Computed values

Within DFT-PBEsol, a (001)-cut slab of Co2 Fe1 (~8 Å slab cut parallel to the {0001} planes of the hexagonal parent structure) is found to have a vacuum work function of 5.13 eV.
The (010) surface of VWSi4 in Cmmm (15.6 Å film) was studied in optB88-vdW, where its vacuum work function equals 4.46 eV.
Cl incorporated on the S sublattice (Cl_S) (next to 3 Mo) in Mo1 S2 Se2 Ta1 in P3m1, no. 156 (25% Cl-doped, under -1.5% (0001) epitaxial strain) was studied in optB86b-vdW (remark: doubtful: the average over energy may be far from the value at the Fermi level itself, and can even change the other way), where its N(E) within ~0.4 eV of EF equals 0.541 states/eV per atom.
L1₂-ordered AgPt₃ was studied in DFT-PBEsol, where its volume per atom equals 15.3 A^3/atom. As measured, it has a volume of 14.83 Å³/atom (diffraction).
Within DFT-PBE, the (11-20) surface of rhombohedral Bi in R-3m (9.2 Å film) is found to have an average nearest-neighbor distance of 3.070 Å, a slab thickness between the outermost nuclei of 6.720 Å and a min. internuclear distance of 3.070 Å.
N5 Nb3 P1 Ta3 in C2, no. 5 was studied in revTPSS (remark: doubtful: it includes the strain energy of another functional's geometry), where its ΔH_mix relative to TaNbP₂ (C2) and TaNbN₂ (C2) equals 163.9 meV/atom.
The (101̄0) face of Mg1 S1 in P6₃mc, no. 186 (10.4-Å-thick slab) was studied in DFT-PBEsol, where its calculated band gap Eg equals 2.45 eV.
Within revTPSS, ordered In₀.₅Al₀.₅As₀.₅Sb₀.₅ in R3m, no. 160 is found to have a N(E) within ~0.4 eV of EF of 0.418 states/eV per atom.
ordered SnS₁.₅Se₀.₅ in Pmc2₁, no. 26 was studied in PET-OMat-S+D3(BJ) (machine-learned potential), where its volume per atom equals 23.5 A^3/atom.
The (111) surface of CaF2 in Fm-3m (12.7 Å film) was studied in DFT-PBE, where its IP equals 8.05 eV. As measured, CaF2 (Fm-3m) has an ionisation energy of 11.96 eV (printed as work function, Fermi energy plus half the gap).
Within HSE06@PBE, PtPdSe2S2 in P21/c is found to have a calculated band gap Eg of 1.12 eV.
The (100) face of Ni4 V1 Zr1 in C2/m, no. 12 (3.9-Å-thick slab) was studied in DFT-PBEsol, where its surface energy γ equals 2.54 J/m².
Within DFT-PBE, Ba2 O8 Te1 W1 in I4̄, no. 82 (remark: doubtful) is found to have a mh* (harmonic average over directions) of 4.196 mₑ.
A neutral native N interstitial (Nᵢ) in ordered Sc₀.₆In₀.₄N in C2/m, no. 12 (30-atom simulation cell) was studied in DFT-r2SCAN, where its cell spin magnetic moment equals 1 Bohr magnetons and its maximum local spin moment equals 0.269 Bohr magnetons.
Within DFT-r2SCAN, CsHgBr3 in Pm-3m is found to have a volume per atom of 35.3 A^3/atom. Experiment gives it a volume of 38.42 Å³/atom (diffraction).
Within DFT-r2SCAN, the (111) face of Rh (4.4-Å-thick slab) is found to have an average nearest-neighbor distance of 2.624 Å, a slab thickness between the outermost nuclei of 2.115 Å and a min. internuclear distance of 2.624 Å.
Within DFT-PBEsol, the (110) surface of TiWRu2 in P4/mmm (6.3 Å film) is found to have an average nearest-neighbor distance of 2.596 Å, a slab thickness between the outermost nuclei of 4.499 Å and a min. internuclear distance of 2.546 Å.
The (112̄0) face of C2 Hf1 Ta1 in R3̄m, no. 166 (9.6-Å-thick slab) was studied in DFT-PBE (remark: doubtful: it includes the strain energy of another functional's geometry), where its surface energy γ equals 3.59 J/m².
Within DFT-PBE, Pb substituting for Bi in Zr2Co2BiSb in R3m (1 in 4) is found to have a unit-cell edge length a of 4.348 Å, a lattice parameter c of 21.44 Å, an average nearest-neighbor distance at the 4-coordinate dopant site of 2.710 Å and a per-atom volume change ΔV/V0 of 0.098 %.
RbKBrI in P4/mmm was studied in DFT-PBE, where its volume per atom equals 45.1 A^3/atom.
Within DFT-r2SCAN, ordered Al₀.₅In₀.₅ in P4/mmm, no. 123 is found to have a N(E) within ~0.4 eV of EF of 0.407 states/eV per atom, a direction-averaged ωp of 12.16 eV, a ħω_p,ab of 11.67 eV, a ħω_p,c of 13.09 eV, a directionally averaged resistivity–mean free path product of 5.808 10⁻¹⁶ Ω m² and a ρλ figure of merit for basal-plane transport of 6.218 10⁻¹⁶ Ω m².
The (001) face of Ta in Im3̄m, no. 229 (8.2-Å-thick slab) was studied in rVV10, where its N(E) within ~0.2 eV of EF equals 0.796 states/eV per atom.
Within DFT-r2SCAN, a neutral Pd vacancy (next to 10 Ni and 2 Pd) in PdNi in C2/m (24-atom cell) is found to have a N(E) within ~0.4 eV of EF of 0.959 states/eV per atom, a near-EF spin polarization of -64.88 %, a cell spin magnetic moment of 13.15 Bohr magnetons and a maximum local spin moment of 1.032 Bohr magnetons.
Zr incorporated on the Hf sublattice (Zr_Hf) in Hf1 S3 Se1 Sn1 in P3m1, no. 156 (1 out of 4) was studied in PBE+D3(BJ), where its unit-cell edge length a equals 3.667 Å, its lattice parameter c equals 11.69 Å, its average nearest-neighbor distance at the 6-coordinate dopant site equals 2.622 Å and its per-atom volume change ΔV/V0 equals 0.083 %.
Within PW91, Mo2 Ta1 W2 Y1 in Imm2, no. 44 (remark: doubtful: it includes the strain energy of another functional's geometry) is found to have a ΔH_mix relative to YTaW₄ (F4̄3m) and YTaMo₄ (F4̄3m) of 2.572 meV/atom.
Within DFT (LDA), Bi incorporated on the Sn sublattice (Bi_Sn) in Mg2 Se3 Sn1 in Immm, no. 71 (1 out of 5) (remark: doubtful: it includes the strain energy of another functional's geometry) is found to have a substitution energy E_sub of 1.32 eV.
Within DFT-HSE06, Al3BiAsSb in P3m1 is found to have a calculated direct gap Eg,dir of 0.522 eV.
A neutral Si monovacancy (V_Si) (site 1 of 3) in C5 Si3 Ta2 in R3m, no. 160 (40-atom simulation cell) was studied in DFT-PBEsol, where its average outward displacement of the defect's nearest neighbors equals 0.175 Å and its maximum host-atom displacement equals 0.193 Å.
A neutral Sc monovacancy (V_Sc) (site 1 of 3) in In1 N6 Sc5 in P3̄m1, no. 164 (36-atom simulation cell) was studied in DFT-HSE06, where its calculated maximum gap around the Fermi energy equals 1.618 eV and its calculated electronic gap between occupied and empty levels equals 0.000 eV.
Hg incorporated on the Al sublattice (Hg_Al) in ordered AlSb₀.₅As₀.₅ in P4̄m2, no. 115 (5% Hg doping) was studied in DFT-PBEsol, where its calculated maximum gap around the Fermi energy equals 0.439 eV and its calculated electronic gap between occupied and empty levels equals 0.000 eV.
Sb substituting for Si (10-fold site) in CoNiSi4 in Pmmn (1 in 16) was studied in DFT-PBEsol, where its N(E) within ~0.4 eV of EF equals 0.185 states/eV per atom.
Within DFT-PBE, the (112̄0) face of C1 In2 S1 in R3m, no. 160 (11.5-Å-thick slab) is found to have a calculated band gap Eg of 0.32 eV.